Computed values

Ti₂AlN in P6₃/mmc, hexagonal by DFT-r2SCAN => phonon-limited resistivity at 300 K 18 μΩ cm; vs measured: resistivity = 35.002 μΩ cm (MAX phase, polycrystal, conductivity of a pellet)
omega-phase titanium, +0.75% shear, axes [112̄0] and [0001] by DFT-PBEsol => phonon-limited resistivity at 300 K 51 μΩ cm; vs measured: unstrained Ti (phase not stated): resistivity = 42 μΩ cm (273 K, bulk metal)
ordered W₀.₂₅Mo₀.₇₅ in P4/mmm, tetragonal by DFT-r2SCAN => phonon-limited resistivity at 300 K 6 μΩ cm
rocksalt tantalum(IV) carbide by DFT-r2SCAN => phonon-limited resistivity at 300 K 20 μΩ cm; vs measured: resistivity = 30 μΩ cm (fcc, pyrolytic deposit)
alpha′-Ag₃In by DFT-PBEsol => phonon-limited resistivity at 300 K 5 μΩ cm
A15 Mo3Al in Pm-3n, on the lattice of Mo3Si by DFT-PBEsol => phonon-limited resistivity at 300 K 16 μΩ cm; vs measured: unstrained Mo3Al (Pm-3n): resistivity = 45.9 μΩ cm (293 K)
Hf₂TiZrN₄ in I4̄m2, tetragonal, cell parameters taken from Hf₂TiNbN₄ by DFT-PBEsol => phonon-limited resistivity at 300 K 15 μΩ cm
AuGa₂ in Fm3̄m, cubic by DFT-r2SCAN => phonon-limited resistivity at 300 K 10 μΩ cm; vs measured: resistivity = 13 μΩ cm (295 K, quoted from Jan et al.)
NbRuCo₂ in P4/mmm, tetragonal by DFT-PBEsol => phonon-limited resistivity at 300 K 16 μΩ cm
α-tungsten monocarbide by DFT-r2SCAN => phonon-limited resistivity at 300 K 13 μΩ cm; vs measured: resistivity = 19 μΩ cm
hcp Y in P63/mmc, -1.5% biaxial strain in the (11-20) plane by DFT-r2SCAN => phonon-limited resistivity at 300 K 58 μΩ cm; vs measured: unstrained Y (hcp, P63/mmc): resistivity = 59 μΩ cm (298 K)
bcc elemental rubidium, (001)-plane biaxial strain: +1.6%, cell clamped out of plane by DFT-r2SCAN => phonon-limited resistivity at 300 K 6 μΩ cm; vs measured: unstrained Rb (bcc, Im-3m): resistivity = 12.5 μΩ cm (293.15 K)